Relaxed structures from a DFT study of Rh on Ba's site in BaTiO3 (R3m)

They can include metastable forms and reference structures, such as a clean host or a free molecule. Learned potentials proposed many of the starting structures, and made any amorphous part.

A periodic cell (Ba25O78RhTi26, atomic moments summing to 0.9 μB), relaxed in r2SCAN with forces of up to 0.11 eV/Å left:
130
Lattice="-2.8399 11.4772 -4.6628 -8.5196 -1.6396 -9.3255 -5.6797 6.5584 9.3255" pbc="T T T"
O -9.918 4.133 -11.563
O -9.944 9.021 -11.5
Ti -11.369 9.835 -10.667
Ba -8.529 8.198 -9.29
O -8.532 3.278 -9.249
O -9.966 5.752 -9.228
O -11.372 8.159 -9.222
O -12.81 10.662 -9.24
O -9.903 10.689 -9.221
O -7.111 10.666 -9.228
O -14.198 13.066 -9.247
Ti -8.528 1.546 -8.278
Ti -11.361 6.561 -8.242
Ti -8.497 11.475 -8.243
Ba -8.524 4.904 -6.995
Ba -11.346 9.828 -7.01
Ba -5.65 9.847 -6.966
O -8.525 0.012 -6.899
O -9.981 2.471 -6.905
O -7.07 2.487 -6.885
O -11.368 4.891 -6.889
O -5.675 4.903 -6.891
O -12.805 7.396 -6.892
O -9.909 7.392 -6.884
O -7.114 7.391 -6.887
O -8.509 9.813 -6.897
O -12.733 12.291 -6.896
O -9.949 12.305 -6.887
Ti -11.351 3.265 -5.931
Ti -5.686 3.271 -5.916
Ti -8.489 8.212 -5.897
Ti -11.312 13.089 -5.903
Ba -8.499 1.626 -4.675
Ba -11.341 6.556 -4.662
Ba -14.193 11.462 -4.651
Ba -8.496 11.473 -4.657
O -5.67 1.622 -4.565
O -9.887 4.114 -4.583
O -7.108 4.114 -4.557
O -4.224 4.119 -4.563
O -8.514 6.533 -4.551
Ba -5.685 6.558 -4.646
O -12.758 9.039 -4.567
O -9.968 9.041 -4.563
O -7.083 9.039 -4.563
O -4.325 8.977 -4.565
O -11.364 11.465 -4.562
O -5.71 11.469 -4.6
O -9.946 13.94 -4.555
O -12.874 13.972 -4.556
O -15.708 13.96 -4.461
Ti -8.483 4.922 -3.581
Ti -11.354 9.84 -3.585
Ti -5.604 9.882 -3.616
Ti -2.84 4.861 -3.545
Ti -14.196 14.689 -3.453
Ba -11.191 3.179 -2.451
Ba -5.664 13.104 -2.361
Ba -5.654 3.265 -2.315
O -2.836 3.284 -2.251
Ba -14.206 8.182 -2.311
Ba -8.495 8.214 -2.336
Ba -2.868 8.203 -2.304
Ba -11.356 13.109 -2.311
O -4.231 0.841 -2.233
O -8.498 3.24 -2.226
O -10.014 5.745 -2.22
O -7.097 5.744 -2.23
O -4.291 5.75 -2.232
O -12.865 5.809 -2.165
O -11.364 8.176 -2.242
O -5.69 8.156 -2.213
O -12.814 10.682 -2.233
O -9.928 10.672 -2.23
O -7.137 10.691 -2.223
O -4.273 10.653 -2.227
O -14.205 13.121 -2.241
O -8.531 13.101 -2.217
O -12.784 15.585 -2.245
Ti -2.766 1.582 -1.241
Ti -11.345 6.614 -1.214
Ti -5.682 6.556 -1.244
Ti -14.211 11.419 -1.207
Ti -8.517 11.478 -1.25
Rh -13.189 4.344 -0.703
Ba -8.529 4.908 0.006
Ba -2.848 4.911 0.003
Ba -5.684 9.828 -0.003
Ba -11.368 9.855 0.015
Ba -8.511 14.753 0.021
O -4.31 2.487 0.115
O -1.424 2.509 0.062
O -11.456 4.932 0.121
O -5.705 4.889 0.105
O -9.94 7.379 0.087
O -7.143 7.385 0.107
O -4.249 7.381 0.11
O -12.774 7.466 0.094
O -8.531 9.801 0.103
O -12.76 12.32 0.1
O -9.97 12.319 0.113
O -7.087 12.305 0.114
O -11.369 14.737 0.102
Ti -5.678 3.273 1.09
Ti -8.523 8.2 1.093
Ti -11.37 13.117 1.088
Ti -5.661 13.078 1.067
Ba -11.388 6.552 2.336
Ba -5.682 6.553 2.336
Ba -8.524 11.467 2.341
O -7.147 4.112 2.443
O -4.256 4.118 2.437
O -8.533 6.525 2.435
O -9.963 9.027 2.423
O -7.081 9.03 2.427
O -5.684 11.457 2.428
O -9.899 13.98 2.429
O -7.128 13.992 2.464
O -8.512 16.466 2.532
Ti -8.521 4.918 3.429
Ti -5.674 9.835 3.414
Ti -8.533 14.671 3.505
Ba -8.527 8.194 4.666
O -5.67 8.182 4.749
O -8.523 13.108 4.745
O -7.065 5.74 4.766
O -4.278 5.762 4.804
O -7.121 10.678 4.76
Ti -5.684 6.585 5.746
O -7.159 7.417 7.017

A periodic cell (Ba25O78RhTi26, charge +2, atomic moments summing to 0.9 μB), relaxed in r2SCAN:
130
Lattice="-2.8399 11.4772 -4.6628 -8.5196 -1.6396 -9.3255 -5.6797 6.5584 9.3255" pbc="T T T"
O -9.888 4.147 -11.546
O -9.946 9.012 -11.521
Ti -11.367 9.83 -10.649
Ba -8.514 8.206 -9.287
O -8.473 3.208 -9.227
O -9.941 5.745 -9.206
O -11.348 8.161 -9.207
O -12.8 10.673 -9.208
O -9.877 10.686 -9.214
O -7.09 10.673 -9.224
O -14.179 13.094 -9.218
Ti -8.499 11.461 -8.25
Ti -8.626 1.601 -8.199
Ti -11.329 6.575 -8.225
Ba -8.499 4.926 -6.98
Ba -11.324 9.842 -6.995
O -8.529 -0.002 -6.866
O -7.026 2.437 -6.938
O -9.915 2.477 -6.88
O -11.338 4.888 -6.859
O -5.65 4.899 -6.871
O -12.798 7.399 -6.869
O -9.886 7.409 -6.876
O -7.082 7.412 -6.882
O -8.474 9.836 -6.885
Ba -5.614 9.875 -6.919
O -12.72 12.314 -6.877
O -9.919 12.32 -6.87
Ti -11.337 3.279 -5.892
Ti -5.676 3.261 -5.919
Ti -8.453 8.228 -5.889
Ti -11.314 13.117 -5.906
Ba -11.289 6.583 -4.674
Ba -8.495 1.634 -4.643
O -5.649 1.616 -4.552
O -7.103 4.096 -4.572
Ba -5.669 6.563 -4.644
O -12.738 9.031 -4.562
O -7.062 9.043 -4.554
Ba -14.158 11.461 -4.647
Ba -8.487 11.48 -4.641
O -9.889 4.12 -4.54
O -4.202 4.117 -4.533
O -8.494 6.532 -4.544
O -4.278 9.012 -4.53
O -9.949 9.054 -4.545
O -11.351 11.478 -4.548
O -5.688 11.479 -4.532
O -15.589 13.793 -4.461
O -12.848 14.039 -4.541
O -9.908 13.955 -4.533
Ti -8.468 4.912 -3.576
Ti -11.316 9.874 -3.574
Ti -5.586 9.887 -3.582
Ti -2.829 4.865 -3.537
Ti -14.298 14.646 -3.51
Ba -11.284 3.255 -2.32
Ba -5.652 3.27 -2.313
O -12.703 5.8 -2.335
Ba -8.443 8.236 -2.323
Ba -2.863 8.197 -2.278
Ba -14.173 8.264 -2.323
Ba -11.358 13.137 -2.314
Ba -5.683 13.102 -2.285
O -12.766 15.655 -2.265
O -4.075 0.849 -2.219
O -8.483 3.257 -2.21
O -2.764 3.255 -2.232
O -7.054 5.741 -2.221
O -4.261 5.743 -2.216
O -9.936 5.764 -2.194
O -11.333 8.208 -2.205
O -5.667 8.155 -2.194
O -12.79 10.704 -2.21
O -9.915 10.691 -2.224
O -7.13 10.69 -2.188
O -4.266 10.654 -2.198
O -14.18 13.133 -2.208
O -8.511 13.11 -2.208
Ti -5.66 6.556 -1.24
Ti -11.184 6.675 -1.201
Ti -14.189 11.469 -1.217
Ti -8.51 11.493 -1.231
Ti -2.833 1.675 -1.1
Rh -13.658 5.215 -0.786
O -11.809 4.828 -0.071
O -13.053 7.088 -0.051
Ba -8.479 4.91 0.029
Ba -2.847 4.959 0.024
Ba -5.663 9.842 0.022
Ba -11.338 9.891 0.035
Ba -8.504 14.746 0.022
O -4.262 2.464 0.088
O -5.676 4.878 0.125
O -10.025 7.327 0.127
O -7.159 7.381 0.12
O -4.23 7.396 0.137
O -8.543 9.783 0.123
O -12.737 12.329 0.126
O -9.957 12.328 0.128
O -7.075 12.315 0.138
O -11.358 14.751 0.094
O -1.515 2.572 0.19
Ti -5.688 3.286 1.123
Ti -5.652 13.122 1.087
Ti -11.353 13.156 1.095
Ti -8.435 8.249 1.184
Ba -11.409 6.535 2.326
Ba -5.659 6.553 2.331
O -4.203 4.115 2.439
O -9.937 9.022 2.45
O -7.088 9.026 2.411
Ba -8.513 11.501 2.356
O -9.855 14.076 2.44
O -7.105 4.126 2.452
O -8.5 6.545 2.463
O -5.676 11.458 2.454
O -7.122 14.038 2.458
O -8.312 16.683 2.812
Ti -8.562 4.92 3.416
Ti -5.629 9.871 3.438
Ti -8.482 14.685 3.583
Ba -8.522 8.207 4.685
O -8.521 13.117 4.744
O -4.271 5.741 4.775
O -5.69 8.191 4.758
O -7.112 10.688 4.766
O -7.05 5.765 4.888
Ti -5.633 6.6 5.695
O -6.797 7.429 7.435

A periodic cell (Ba11O36RhTi12, atomic moments summing to 0.9 μB), relaxed in r2SCAN with forces of up to 0.15 eV/Å left:
60
Lattice="-5.6797 6.5584 -4.6628 2.8399 8.198 4.6628 5.6797 6.5584 -4.6628" pbc="T T T"
Ba 0.021 9.823 -6.955
O 2.875 9.788 -6.884
O -2.839 9.851 -6.869
O -1.433 12.292 -6.916
O 1.397 12.281 -6.868
O -0.018 14.759 -6.86
Ti 0.001 13.116 -5.978
Ba 0.039 16.405 -4.675
Ba 0.01 6.56 -4.64
O -1.539 8.95 -4.584
O 1.347 9.002 -4.587
O -0.046 11.415 -4.592
Ba 2.825 11.494 -4.646
O 1.442 13.949 -4.57
O 4.233 13.934 -4.568
O 2.84 16.371 -4.587
O 2.771 6.522 -4.543
O 4.134 9.098 -4.487
Ti 5.576 9.762 -3.592
Ti 2.842 14.709 -3.563
Ti 2.98 4.987 -3.54
Ti 0.079 9.898 -3.488
O -1.279 15.658 -2.508
Ba -2.885 8.182 -2.361
Ba 0.003 3.307 -2.346
O -1.42 5.789 -2.27
Ba 2.808 8.19 -2.297
O 1.379 10.643 -2.314
O -4.17 10.719 -2.27
Ba 0.026 13.117 -2.339
O 2.845 13.106 -2.252
Ba 5.744 13.132 -2.287
O 1.375 5.768 -2.203
O -0.024 8.177 -2.218
O -1.448 10.705 -2.245
O 4.231 10.672 -2.224
O 1.452 15.59 -2.225
O 4.383 15.574 -2.249
O -2.729 13.282 -1.99
Ti -0.031 6.553 -1.245
Ti -2.812 11.449 -1.161
Ti 0.078 16.445 -1.236
Ti 5.699 16.386 -1.167
Ti 2.943 11.516 -1.148
Rh -2.361 15.033 -0.746
O 1.171 2.226 -0.018
Ba 2.826 4.91 0.024
Ba 0.018 9.808 0.017
O -0.321 14.668 -0.02
O -0.007 4.83 0.093
O 4.201 7.34 0.063
O 2.779 9.831 0.054
O 4.217 12.277 0.05
O 7.038 12.264 0.104
O 1.345 12.359 0.07
O 1.448 7.386 0.192
O -1.394 12.153 0.159
Ti 2.906 8.21 1.097
Ti -0.1 13.072 1.079
O 1.603 9.037 2.688

A periodic cell (Ba11O36RhTi12, charge +1), relaxed in r2SCAN with forces of up to 0.24 eV/Å left:
60
Lattice="-5.6797 6.5584 -4.6628 2.8399 8.198 4.6628 5.6797 6.5584 -4.6628" pbc="T T T"
Ba 0.026 9.839 -6.964
O -2.842 9.819 -6.865
O 2.883 9.784 -6.894
O -1.438 12.284 -6.905
O 1.389 12.284 -6.881
O -0.022 14.762 -6.869
Ti -0.017 13.118 -6.004
Ti -2.7 8.275 -5.857
Ti 2.846 8.202 -5.824
Ba 2.827 11.501 -4.665
Ba 0.017 16.403 -4.661
Ba 0.027 6.547 -4.644
O 2.791 6.524 -4.554
O -1.507 8.963 -4.557
O 1.37 9.002 -4.586
O -0.03 11.406 -4.576
O 4.232 13.939 -4.574
O 1.443 13.954 -4.572
O 2.842 16.367 -4.575
O 1.372 18.819 -4.563
O 4.145 9.092 -4.491
Ti 5.563 9.773 -3.589
Ti 2.842 14.726 -3.594
Ti 0.065 9.903 -3.489
Ba -2.898 8.194 -2.355
Ba 0.031 13.123 -2.355
O -1.361 15.609 -2.355
Ba -0.001 3.324 -2.346
O -1.433 5.799 -2.293
Ba 2.816 8.174 -2.314
O -4.16 10.726 -2.259
O 1.422 10.656 -2.28
Ba 5.73 13.112 -2.294
O 1.372 5.771 -2.214
O -0.014 8.184 -2.22
O -1.431 10.713 -2.241
O 4.236 10.663 -2.225
O 2.856 13.088 -2.242
O 1.433 15.589 -2.211
O 4.399 15.571 -2.246
O -2.713 13.31 -1.955
Ti -0.043 6.55 -1.269
Ti -2.826 11.476 -1.16
Ti 2.904 11.521 -1.2
Rh -2.328 15.054 -0.796
O 1.161 2.188 -0.043
Ba 2.821 4.921 0.016
Ba 0.003 9.822 0.013
O -0.368 14.676 -0.044
O -0.006 4.823 0.088
O 4.198 7.356 0.085
O 2.791 9.812 0.088
O 4.25 12.286 0.071
O 1.341 12.369 0.064
O 1.424 7.382 0.179
O -1.396 12.162 0.155
Ti 2.847 8.2 1.049
Ti -0.1 13.071 1.076
Ti 5.777 13.169 1.081
O 1.656 9.023 2.709

A periodic cell (Ba11O36RhTi12, charge +3, net moment 2 μB), relaxed in HSE06:
60
Lattice="-5.6797 6.5584 -4.6628 2.8399 8.198 4.6628 5.6797 6.5584 -4.6628" pbc="T T T"
Ba 0.002 9.855 -6.968
O 2.906 9.8 -6.896
O -2.832 9.852 -6.902
O 1.384 12.277 -6.866
O 0.005 14.749 -6.891
Ti -0.011 13.129 -6.068
Ti -2.673 8.36 -5.906
Ti 2.676 8.228 -5.691
Ba 2.818 11.524 -4.651
Ba 0.051 16.416 -4.702
Ba -0.012 6.537 -4.643
O 2.762 6.548 -4.561
O -1.586 8.944 -4.57
O 1.359 8.972 -4.631
O -0.048 11.361 -4.561
O -1.441 13.9 -4.626
O 4.225 13.95 -4.554
O 1.475 13.974 -4.555
O 2.842 16.383 -4.593
O 4.094 9.129 -4.456
Ti 5.504 9.772 -3.631
Ti 2.847 14.705 -3.627
Ti 0.044 9.969 -3.419
Ba 0.014 3.363 -2.368
Ba -2.898 8.174 -2.367
O -1.361 15.614 -2.376
O 4.236 5.743 -2.27
O -1.439 5.808 -2.285
Ba 2.791 8.193 -2.305
O 1.381 10.622 -2.327
Ba 0.081 13.098 -2.348
Ba 5.752 13.111 -2.305
O 1.345 5.78 -2.2
O -0.025 8.163 -2.22
O -1.415 10.707 -2.237
O 4.245 10.674 -2.211
O -4.101 10.767 -2.225
O 2.863 13.084 -2.239
O 1.405 15.605 -2.198
O 4.45 15.601 -2.229
O -2.604 13.368 -1.951
Ti -0.062 6.554 -1.316
Ti 2.999 11.558 -1.189
Ti -2.784 11.392 -1.139
Rh -2.285 15.052 -0.86
O 1.104 2.157 -0.125
O -0.626 14.634 -0.098
Ba 2.815 4.927 -0.001
Ba 0.029 9.777 0.005
O 4.221 12.282 0.036
O -0.005 4.785 0.105
O 2.8 9.788 0.116
O 7.039 12.318 0.094
O 1.311 12.391 0.083
O 1.464 7.371 0.232
O -1.384 12.102 0.204
Ti 2.929 8.149 0.957
Ti 5.836 13.206 1.072
Ti -0.088 12.876 1.173
O 1.811 9.006 2.98

A periodic cell (Ba11O36RhTi12, charge +2, net moment 1 μB), relaxed in HSE06:
60
Lattice="-5.6797 6.5584 -4.6628 2.8399 8.198 4.6628 5.6797 6.5584 -4.6628" pbc="T T T"
Ba 0.026 9.84 -6.955
O -2.847 9.815 -6.866
O 2.901 9.799 -6.883
O -1.447 12.291 -6.904
O 1.374 12.294 -6.861
O -0.016 14.75 -6.854
Ti -0.02 13.119 -6.039
Ti -2.672 8.292 -5.895
Ti 2.839 8.212 -5.822
Ba 0.042 6.551 -4.657
Ba 2.832 11.505 -4.675
Ba 0.036 16.408 -4.679
O -1.574 8.925 -4.566
O 1.351 8.993 -4.597
O -0.051 11.375 -4.571
O 4.229 13.943 -4.555
O 1.475 13.965 -4.551
O 2.845 16.372 -4.591
O 2.784 6.514 -4.541
O 4.096 9.116 -4.445
Ti 5.524 9.76 -3.627
Ti 2.849 14.683 -3.616
Ti 0.122 9.917 -3.492
Ba 0.009 3.351 -2.371
Ba -2.904 8.167 -2.383
Ba 0.055 13.098 -2.357
O -1.381 15.617 -2.358
O -1.432 5.821 -2.283
Ba 2.803 8.179 -2.319
O 1.39 10.636 -2.327
O 2.863 13.098 -2.251
Ba 5.766 13.123 -2.287
O 1.351 5.783 -2.19
O -0.024 8.174 -2.21
O -1.45 10.736 -2.218
O 4.239 10.682 -2.214
O -4.13 10.753 -2.227
O 1.434 15.601 -2.213
O 4.463 15.593 -2.229
O -2.635 13.397 -1.861
Ti -0.058 6.561 -1.312
Ti 2.993 11.547 -1.204
Ti -2.793 11.357 -1.129
Rh -2.317 15.029 -0.83
O 1.067 2.129 -0.079
O -0.51 14.637 -0.113
Ba 2.826 4.92 0.008
Ba 0.022 9.808 -0.013
O 4.211 12.278 0.037
O -0.004 4.778 0.105
O 4.204 7.364 0.086
O 2.793 9.817 0.068
O 7.025 12.278 0.122
O 1.301 12.403 0.076
O 1.451 7.388 0.24
O -1.396 12.119 0.214
Ti 2.883 8.224 0.989
Ti -0.108 12.982 1.089
Ti 5.828 13.194 1.085
O 1.706 9.075 2.798

A periodic cell (Ba11O36RhTi12, charge +1), relaxed in HSE06 with forces of up to 0.14 eV/Å left:
60
Lattice="-5.6797 6.5584 -4.6628 2.8399 8.198 4.6628 5.6797 6.5584 -4.6628" pbc="T T T"
Ba 0.035 9.833 -6.972
O -2.842 9.809 -6.85
O 2.899 9.773 -6.868
O -1.439 12.289 -6.9
O 1.374 12.293 -6.855
O -0.021 14.749 -6.848
Ti -0.019 13.114 -6.032
Ti -2.686 8.278 -5.875
Ba 2.836 11.496 -4.675
Ba 0.028 16.407 -4.671
O -1.539 8.949 -4.556
O 1.342 9.005 -4.582
O -0.042 11.389 -4.573
O 4.221 13.94 -4.557
O 2.844 16.369 -4.576
O 2.782 6.502 -4.528
O 4.124 9.097 -4.456
O 1.463 13.963 -4.549
Ti 5.555 9.748 -3.632
Ti 2.847 14.709 -3.623
Ti 0.113 9.909 -3.512
Ba -2.895 8.186 -2.373
Ba 0.028 13.11 -2.354
O -1.362 15.614 -2.356
O -1.425 5.815 -2.27
Ba 2.806 8.182 -2.314
O 1.394 10.642 -2.31
Ba 5.753 13.12 -2.295
O 1.352 5.773 -2.189
O -0.021 8.169 -2.205
O -4.14 10.744 -2.237
O -1.456 10.73 -2.219
O 4.225 10.676 -2.204
O 2.854 13.09 -2.243
O 1.432 15.601 -2.201
O 4.439 15.58 -2.227
O -2.7 13.326 -1.949
Ti -0.048 6.559 -1.301
Ti -2.8 11.436 -1.18
Ti 2.965 11.535 -1.206
Ti 5.711 16.402 -1.199
Rh -2.326 15.052 -0.816
O -0.398 14.659 -0.056
O 1.125 2.179 -0.042
Ba 2.828 4.918 0.004
Ba 0.012 9.825 -0.014
Ba 2.881 14.749 0.001
O -0.01 4.784 0.107
O 4.193 7.359 0.091
O 2.785 9.807 0.083
O 4.217 12.277 0.058
O 7.022 12.272 0.127
O 1.313 12.39 0.082
O 1.44 7.382 0.212
O -1.392 12.154 0.201
Ti 2.863 8.195 1.026
Ti -0.104 13.07 1.038
Ti 5.812 13.184 1.084
Ba 2.848 11.521 2.291
O 1.66 9.042 2.732

A periodic cell (Ba11O36RhTi12, net moment 1 μB), relaxed in HSE06 with forces of up to 0.13 eV/Å left:
60
Lattice="-5.6797 6.5584 -4.6628 2.8399 8.198 4.6628 5.6797 6.5584 -4.6628" pbc="T T T"
Ba -0.007 9.851 -6.973
O -2.851 9.798 -6.86
O 2.823 9.854 -6.901
O -1.449 12.314 -6.878
O -0.018 14.774 -6.879
O 1.484 17.272 -6.856
O 1.386 12.324 -6.812
Ti -0.027 13.126 -6.049
Ba 2.846 11.463 -4.661
Ba 0.01 16.389 -4.651
O 2.782 6.54 -4.603
O 4.249 9.074 -4.59
O -0.031 11.399 -4.555
O 2.847 16.401 -4.555
O -2.947 6.556 -4.522
O -1.427 9.01 -4.534
O 1.353 9.034 -4.532
O 1.498 13.998 -4.55
O 4.237 13.982 -4.542
Ti 5.659 9.749 -3.653
Ti 0.007 9.798 -3.6
Ti 2.89 14.746 -3.59
Ba 0.188 13.013 -2.492
Ba 2.843 8.185 -2.374
Ba 0.017 3.268 -2.321
Ba -2.878 8.177 -2.341
Ba 5.72 13.105 -2.334
O -1.419 5.763 -2.23
O 1.359 5.778 -2.216
O -0.019 8.165 -2.206
O -1.459 10.721 -2.179
O 1.479 10.67 -2.209
O 4.235 10.68 -2.211
O 2.869 13.091 -2.224
O 1.33 15.601 -2.193
O 4.273 15.618 -2.221
O -2.827 13.186 -2.135
Ti 0.004 6.529 -1.267
Ti 2.918 11.453 -1.257
Ti 5.737 16.316 -1.259
Ti -2.845 11.395 -1.195
Ti 0.01 16.447 -1.231
Rh -1.803 14.167 -0.728
Ba 2.831 4.928 0.012
Ba 0.017 9.827 -0.016
Ba 2.832 14.74 -0.016
O 1.407 2.561 0.12
O -0.022 4.9 0.109
O 1.472 7.396 0.121
O 4.229 7.422 0.135
O 2.849 9.827 0.105
O 1.306 12.35 0.127
O 4.263 12.319 0.114
O 7.004 12.274 0.116
O -1.505 12.338 0.222
Ti 2.849 8.212 1.049
Ti 5.743 13.162 1.015
Ti 0.005 13.029 1.188
O 1.321 9.08 2.361
O 4.177 9.092 2.512

A periodic cell (Ba11O36RhTi12, charge -1), relaxed in HSE06 with forces of up to 0.13 eV/Å left:
60
Lattice="-5.6797 6.5584 -4.6628 2.8399 8.198 4.6628 5.6797 6.5584 -4.6628" pbc="T T T"
Ba -0.027 9.844 -6.974
O 2.811 9.823 -6.876
O -1.446 12.308 -6.874
O -0.021 14.768 -6.871
O -2.859 9.773 -6.841
O 1.39 12.315 -6.828
O 1.478 17.265 -6.847
Ti -0.02 13.121 -6.051
Ba 2.845 11.472 -4.671
O 2.772 6.52 -4.583
O 4.249 9.083 -4.579
O -0.019 11.395 -4.579
O 1.504 13.995 -4.572
Ba 0.01 16.388 -4.639
O -1.404 9.032 -4.527
O 1.36 9.023 -4.529
O 4.251 13.985 -4.542
O 2.843 16.375 -4.536
O -2.874 6.653 -4.432
Ti 0.003 9.793 -3.603
Ti 5.662 9.758 -3.641
Ti 2.895 14.775 -3.597
Ba 0.231 12.99 -2.534
Ba 2.844 8.18 -2.368
Ba 0 3.273 -2.327
Ba -2.874 8.221 -2.314
Ba 5.707 13.121 -2.328
O -1.407 5.766 -2.206
O 1.359 5.775 -2.208
O -0.018 8.177 -2.209
O -1.464 10.736 -2.188
O 1.491 10.654 -2.203
O 4.246 10.668 -2.2
O 2.883 13.068 -2.212
O 1.333 15.581 -2.183
O 4.258 15.605 -2.219
Ti -0.008 6.54 -1.264
Ti 2.92 11.448 -1.251
Ti 5.726 16.366 -1.284
Ti -2.847 11.494 -1.223
Ti -0.027 16.396 -1.217
Rh -1.617 14.053 -0.814
Ba 2.827 4.923 0.003
Ba 0.015 9.86 -0.017
Ba 2.831 14.734 -0.015
O 1.405 2.566 0.125
O -0.023 4.902 0.12
O 1.464 7.405 0.114
O 4.218 7.414 0.136
O 2.846 9.825 0.118
O 4.254 12.307 0.127
O 6.994 12.256 0.123
O 1.289 12.372 0.118
O -1.527 12.28 0.223
Ti 5.733 13.163 1.023
Ti 2.837 8.198 1.068
Ti -0.06 13.135 1.096
O 1.315 9.084 2.355
O 2.764 6.606 2.491
O 4.188 9.069 2.501

A periodic cell (Ba11O36RhTi12, charge +3), relaxed in HSE06 with forces of up to 0.10 eV/Å left:
60
Lattice="-5.6797 6.5584 -4.6628 2.8399 8.198 4.6628 5.6797 6.5584 -4.6628" pbc="T T T"
Ba 0.072 9.898 -6.978
O 2.772 9.907 -7.04
O 1.379 12.421 -6.871
Ti -0.017 13.145 -6.014
Ti -2.597 8.282 -5.888
Ba 0.055 6.566 -4.662
O -4.635 8.255 -4.667
Ba 2.815 11.506 -4.663
Ba 0.025 16.395 -4.65
O 2.784 6.516 -4.615
O -1.55 9.012 -4.559
O 1.292 9.033 -4.57
O 4.078 9.073 -4.562
O -0.01 11.441 -4.592
Ba -2.829 11.477 -4.644
O 4.241 13.92 -4.555
O 2.954 16.488 -4.575
O 1.508 14.043 -4.541
Ti 2.909 14.714 -3.574
Ti 5.384 9.734 -3.539
Ti 0.123 9.938 -3.535
Ti -2.685 4.819 -3.415
Ba 0.102 13.078 -2.397
Ba 0.046 3.224 -2.293
O -1.445 5.745 -2.305
O 4.222 5.737 -2.262
Ba -2.868 8.197 -2.329
Ba 2.784 8.188 -2.323
O 1.397 10.627 -2.299
O 4.234 10.633 -2.283
O 2.859 13.085 -2.254
Ba 5.727 13.065 -2.31
O 1.474 15.663 -2.254
O 2.762 3.244 -2.189
O 1.344 5.769 -2.227
O -0.032 8.128 -2.195
O 5.62 8.232 -2.152
O -4.122 10.744 -2.211
O -1.432 10.809 -2.185
O -1.369 15.443 -2.192
O 4.323 15.588 -2.238
O -2.758 13.449 -1.892
Ti 0.038 6.584 -1.277
Ti -2.816 11.374 -1.151
Ti 2.938 11.558 -1.16
Ti 5.727 16.227 -1.206
Rh -1.927 14.638 -0.539
O -0.068 14.72 -0.064
Ba 0.049 9.803 0.002
O 4.183 12.252 0.011
O 0.075 4.634 0.099
O 4.179 7.342 0.131
O 2.861 9.771 0.104
O 1.366 12.294 0.064
O 6.98 12.26 0.145
O -1.535 12.789 0.066
O 1.427 7.323 0.151
Ti 2.844 8.18 1.033
Ti 5.84 13.187 1.11
O 1.371 9.114 2.418

A periodic cell (Ba11O36RhTi12, charge +3, net moment 2 μB), relaxed in DD-RSH-CAM with forces of up to 0.12 eV/Å left:
60
Lattice="-5.6797 6.5584 -4.6628 2.8399 8.198 4.6628 5.6797 6.5584 -4.6628" pbc="T T T"
Ba 0.003 9.854 -6.964
O 2.895 9.797 -6.887
O -2.834 9.865 -6.916
O 1.372 12.292 -6.869
O -0.006 14.749 -6.903
Ti -0.027 13.137 -6.078
Ti -2.682 8.368 -5.927
Ti 2.638 8.218 -5.665
Ba 0.067 16.417 -4.71
O 2.766 6.547 -4.58
O -1.604 8.949 -4.588
O 1.345 8.965 -4.623
O -0.046 11.358 -4.557
Ba 2.81 11.529 -4.643
O -1.424 13.904 -4.632
O 1.49 13.988 -4.556
O 2.86 16.382 -4.582
O 4.092 9.097 -4.494
O 4.234 13.948 -4.549
Ti 5.496 9.729 -3.66
Ti 2.854 14.726 -3.633
Ti 0.028 9.98 -3.406
Ba 0.038 3.371 -2.377
Ba -2.896 8.202 -2.355
Ba 0.086 13.102 -2.36
O -1.365 15.62 -2.364
O 4.231 5.75 -2.282
O -1.445 5.807 -2.267
Ba 2.772 8.188 -2.301
O 1.372 10.614 -2.329
Ba 5.734 13.078 -2.33
O 1.32 5.788 -2.198
O -0.042 8.162 -2.22
O -1.399 10.71 -2.235
O 4.23 10.657 -2.222
O -4.067 10.793 -2.192
O 2.855 13.065 -2.236
O 1.402 15.615 -2.206
O 4.43 15.595 -2.221
O -2.613 13.364 -1.953
Ti -0.079 6.566 -1.315
Ti 3.004 11.543 -1.199
Ti -2.763 11.431 -1.134
Rh -2.254 15.034 -0.821
O 1.12 2.162 -0.103
O -0.569 14.657 -0.092
Ba 2.806 4.931 0.001
Ba 0.031 9.78 0.016
O 4.223 12.275 0.018
Ba 2.809 14.726 0.015
O -0.011 4.753 0.111
O 2.813 9.785 0.113
O 7.044 12.326 0.105
O 1.301 12.396 0.112
O 1.492 7.383 0.242
O -1.38 12.126 0.209
Ti 2.959 8.155 0.963
Ti 5.839 13.201 1.064
Ti -0.083 12.863 1.211
O 1.801 8.963 2.916

A periodic cell (Ba11O36RhTi12, charge +2, net moment 1 μB), relaxed in DD-RSH-CAM with forces of up to 0.17 eV/Å left:
60
Lattice="-5.6797 6.5584 -4.6628 2.8399 8.198 4.6628 5.6797 6.5584 -4.6628" pbc="T T T"
O -2.849 9.807 -6.865
Ba 0.029 9.837 -6.947
O 2.895 9.799 -6.879
O -1.45 12.292 -6.901
O 1.362 12.298 -6.86
O -0.023 14.745 -6.861
Ti -0.03 13.12 -6.047
Ti 2.843 8.217 -5.817
Ba 2.827 11.507 -4.68
Ba 0.045 16.411 -4.687
O -1.581 8.921 -4.577
O 1.346 8.995 -4.588
O -0.052 11.366 -4.562
O 4.234 13.944 -4.557
O 1.49 13.974 -4.551
O 2.855 16.368 -4.583
O 2.787 6.507 -4.537
O 4.08 9.11 -4.449
Ti 5.504 9.743 -3.637
Ti 2.855 14.684 -3.621
Ti 0.125 9.916 -3.487
Ba 0.005 3.36 -2.379
Ba -2.908 8.174 -2.388
Ba 0.062 13.096 -2.36
O -1.385 15.618 -2.356
O -1.436 5.829 -2.277
Ba 2.793 8.172 -2.319
O 1.395 10.634 -2.327
O 2.867 13.088 -2.253
Ba 5.776 13.122 -2.292
O 1.335 5.788 -2.185
O -0.027 8.173 -2.211
O -1.444 10.738 -2.205
O 4.239 10.676 -2.219
O -4.11 10.767 -2.203
O 1.429 15.601 -2.215
O 4.475 15.594 -2.217
O -2.627 13.411 -1.862
Ti -0.07 6.57 -1.318
Ti 3.003 11.541 -1.215
Ti 0.167 16.486 -1.239
Ti -2.777 11.359 -1.115
Rh -2.319 15.033 -0.843
O 1.049 2.121 -0.082
O -0.523 14.637 -0.117
Ba 2.82 4.918 0.008
Ba 0.027 9.812 -0.009
O 4.214 12.275 0.027
Ba 2.887 14.744 -0.001
O -0.008 4.755 0.111
O 4.209 7.368 0.082
O 2.804 9.815 0.065
O 7.026 12.281 0.132
O 1.286 12.413 0.086
O 1.467 7.398 0.244
O -1.4 12.118 0.221
Ti 2.894 8.228 0.983
Ti -0.12 12.988 1.086
Ti 5.833 13.192 1.084
O 1.713 9.08 2.798
